| formula | symmetry | system | experiment | theory | remark | result |
|---|---|---|---|---|---|---|
| PbSnTeSe | Pm, no. 6 | 1 + 1 superlattice | - | HSE06 | - | Te–neighbour distance averaged over the 6 closest atoms 3.247 Å; Se–neighbour distance averaged over the 6 closest atoms 3.199 Å |
| ordered ZnS$_{0.5}$Se$_{0.5}$ | I$\bar{4}$2d, no. 122 | - | - | MS0 | - | directional harmonic mean hole mass ⟨1/m$_{h}$*⟩⁻¹ 0.450 m_e |
| HfNbS$_{2}$Te$_{2}$ | P3m1, no. 156 | - | - | rVV10 | - | mean density of states in a window of roughly ±0.4 eV centred on E$_{F}$ 0.517 states/eV per atom; VRH shear modulus G 21.34 GPa; Young's modulus (Voigt–Reuss–Hill average) 53.12 GPa; elastic stiffness c11 94.99 GPa; elastic stiffness c12 20.52 GPa; elastic stiffness c13 13.73 GPa |
| CuAu-ordered AlGaN2 | P-4m2 | 1 + 1 superlattice | Al0.5Ga0.5N (alloy, P63mc): electronic permittivity = 4.4 (film, in the basal plane, infrared ellipsometry) | PBEsol | - | average high-frequency dielectric constant 5.186; directionally averaged long-wavelength refractive index 2.277; birefringence (n$_{e}$ − n$_{o}$) -0.006 |
| Rh$_{4}$Co$_{2}$Al$_{3}$Pt$_{3}$ | Cmmm, no. 65 | 1 + 1 superlattice | - | PBEsol | - | mean density of states in a window of roughly ±0.4 eV centred on E$_{F}$ 1.043 states/eV per atom; spin polarization near E$_{F}$ -28.87 %; largest single-site spin moment (m$_{max}$) 1.373 μB |
| InBi | P4/nmm | - | volume = 29.88 Å³/atom (diffraction) | r2SCAN | doubtful: it relaxed to a cell whose proportions differ from the given one's by over 8% | cell volume per atom 32 Å³/atom |
| Ti$_{2}$GaC | R3m, no. 160 | - | - | r2SCAN | - | formation energy -0.9 eV per atom |
| ordered BaTa$_{0.5}$Nb$_{0.5}$O$_{3}$ | Pmma, no. 51 | 2 + 2 superlattice | - | r2SCAN | - | ρ 7.764 g/cc; mean NN distance 2.198 Å; unit cell dimension a 5.795 Å; unit-cell parameter b 4.105 Å; c lattice constant 11.59 Å; Nb–neighbour distance averaged over the 6 closest atoms 2.063 Å |
| VSb (vanadium antimonide) | P6/mmm, no. 191 | - | - | LDA | doubtful: it includes the strain energy of another functional's geometry | formation energy -0.1 eV per atom |
| Rh2AlIn | R-3m | 2 + 2 superlattice | - | MACE-MPA-0 (machine-learned potential) | - | VRH shear modulus G 60.12 GPa; Young's modulus (Voigt–Reuss–Hill average) 160.7 GPa; Poisson's ratio (Voigt–Reuss–Hill average) 0.337; polycrystalline longitudinal sound velocity 5.093 km/s; shear sound speed (polycrystalline) 2.527 km/s; θ$_{D}$ from elastic constants 339.9 K |
| ZrSeHI | - | freestanding sheet, two layers, parallel, Se over Zr | - | HLE17 | doubtful | EA 4.0 eV |
| ordered HfAuIn$_{0.5}$Ga$_{0.5}$ | R3m, no. 160 | 1 + 1 superlattice | - | PBEsol | doubtful | static relative permittivity 24 |
| ordered Na$_{0.5}$Li$_{0.5}$ScS$_{2}$ | P3m1, no. 156 | 3 + 3 superlattice | - | r2SCAN | - | calculated band gap 1.8 eV |
| Mg$_{2}$ZnAl$_{2}$ | P2/m, no. 10 | - | - | r2SCAN | - | formation energy 0.0 eV per atom |
| HfPd$_{3}$ | Pm$\bar{3}$m, no. 221 | - | - | HSE06 | - | calculated band gap 0.0 eV |
| Mo$_{4}$Fe | I4/m, no. 87 | - | - | rMS-RPBEl | - | mean density of states in a window of roughly ±0.4 eV centred on E$_{F}$ 0.749 states/eV per atom; spin polarization near E$_{F}$ 15.43 %; largest single-site spin moment (m$_{max}$) 2.307 μB |